{"formula": "Mg2SnGeO6", "sg": "R3, #146", "case": "+1% biaxial strain in the (0001) plane, other dimensions held", "xc": "GGA-PBE", "average nearest-neighbor distance [angstrom]": 1.990, "minimum first-shell coordination distance d_min of Mg [angstrom]": 2.051, "distance from Mg to its farthest first-shell neighbor [angstrom]": 2.268}
{"formula": "Mg2Cd4HgSe7", "sg": "R3m, #160", "xc": "GGA-PBEsol", "ρ_calc [g/cc]": 5.350, "average nearest-neighbor distance [angstrom]": 2.611, "a-axis lattice constant [angstrom]": 4.288, "unit-cell parameter c [angstrom]": 73.20, "mean distance d_avg of the 4 nearest atoms from the Hg site [angstrom]": 2.647}
{"formula": "cubic Laves phase LaAl2", "sg": "Fd-3m", "xc": "LDA (VWN)", "N(E) within ~0.2 eV of E_F [states/eV per atom]": 0.648}
{"formula": "InFeNP", "sg": "Pmm2, #25", "xc": "GGA-PBE", "computed VBM–CBM gap [eV]": 0.00}
{"formula": "hcp elemental ruthenium", "sg": "P63/mmc, #194", "case": "-0.5% biaxial strain in the (0001) plane", "xc": "PET-OMat-S (machine-learned potential)", "average volume per atom [A^3/atom]": 13.7, "experiment": "unstrained Ru (P63/mmc): volume 13.57 Å³/atom (diffraction)"}
{"formula": "NbMo3S8", "sg": "Imm2, #44", "case": "-0.8% uniaxial strain along [100]", "xc": "PBE+D3(BJ)", "remark": "doubtful", "N(E) within ~0.4 eV of E_F [states/eV per atom]": 0.242}
{"formula": "In2GaAlN4", "sg": "Cm, #8", "xc": "GGA-PBE", "average volume per atom [A^3/atom]": 13.5}
{"formula": "In7As6Sb", "sg": "I-4m2, #119", "xc": "PET-OMAD-S (machine-learned potential)", "C44 [GPa]": 32.43}
{"formula": "AgCuAl2", "sg": "Pmm2", "case": "+1.5% uniaxial strain along [001]", "xc": "r2SCAN meta-GGA", "average volume per atom [A^3/atom]": 14.9}
{"formula": "SbBN2", "sg": "Pmma, #51", "xc": "vdW-DF", "average volume per atom [A^3/atom]": 14.5}
{"formula": "ZrSi3C4", "sg": "P3m1, #156", "case": "on the lattice of TiSi3C4", "xc": "GGA-PBEsol", "computed VBM–CBM gap [eV]": 0.70}
{"formula": "TiWO4", "sg": "I-4m2, #119", "xc": "GGA-PBEsol", "compression modulus [GPa]": 197}
{"formula": "Al2PSb", "sg": "R3m, #160", "xc": "HSE06@PBE", "computed min. direct gap [eV]": 0.998}
{"formula": "Fe2CoNi", "sg": "P4/mmm, #123", "case": "+1% biaxial strain in the (001) plane", "xc": "MEAM (force field)", "ΔE vs. the undeformed cell [meV per atom]": 0.802, "mean biaxial stress (tension positive) [GPa]": 1.148}
{"formula": "open-framework elemental silicon (Si24)", "xc": "GGA-PBEsol", "Hill shear modulus [GPa]": 46.47, "isotropic Young's modulus in the Voigt–Reuss–Hill (VRH) scheme [GPa]": 117.2, "ν_H": 0.261, "Vickers hardness (empirical model) [GPa]": 7.017, "polycrystalline longitudinal sound velocity [km s⁻¹]": 8.152, "experiment": "Si (Fd-3m): shear modulus 68.1 GPa (isotropic-solid value), Young's modulus 162 GPa, Knoop hardness 1100 kgf/mm² (298 K), longitudinal speed of sound 8.4 km/s (298 K); Si (cubic, Fd-3m): Poisson's ratio 0.28"}
{"formula": "BaPd2PAs", "sg": "P4/mmm, #123", "case": "+1% biaxial strain in the (001) plane", "xc": "GGA-PBEsol", "ΔE vs. the undeformed cell [meV per atom]": 1.366, "mean biaxial stress (tension positive) [GPa]": 1.264}
{"formula": "HfZrO3Te", "sg": "Pmm2, #25", "xc": "GGA-PBEsol", "remark": "doubtful", "effective mass of electrons [m_0]": 0.57}
{"formula": "LuAg", "sg": "Pm-3m, #221", "xc": "r2SCAN meta-GGA", "N(E) within ~0.2 eV of E_F [states/eV per atom]": 0.523, "mean Fermi velocity ⟨v_F⟩ [10⁵ m/s]": 6.816, "Hill shear modulus [GPa]": 33.35, "isotropic Young's modulus in the Voigt–Reuss–Hill (VRH) scheme [GPa]": 88.26, "C11 [GPa]": 114.8, "C12 [GPa]": 67.36}
{"formula": "SnZrN2", "sg": "Ima2", "xc": "PET-OMAD-S (machine-learned potential)", "compression modulus [GPa]": 76}
{"formula": "CsTlGe2Cl6", "sg": "P4/mmm", "xc": "GGA-PBEsol", "heat of formation [eV per atom]": -1.15}
{"formula": "Ga3In3As2Sb4", "sg": "Cm", "xc": "GGA-PBEsol", "computed VBM–CBM gap [eV]": 0.00}
{"formula": "SnPb2Se2Te", "sg": "P-3m1", "xc": "SevenNet-l3i5 (machine-learned potential)", "C44 [GPa]": 34.59, "ν_H": 0.287, "polycrystalline longitudinal sound velocity [km s⁻¹]": 3.138, "v_t (polycrystal) [km s⁻¹]": 1.716, "Debye temperature from elastic constants [K]": 181.6}
{"formula": "HfZrO4", "sg": "P21/c", "xc": "GGA-PBEsol", "energy relative to the I-4m2 phase [meV per atom]": 20.88}
{"formula": "BiI3", "sg": "P-31m", "xc": "r2SCAN+rVV10", "average volume per atom [A^3/atom]": 43.2, "experiment": "BiI3 (R-3): volume 42.23 Å³/atom (diffraction)"}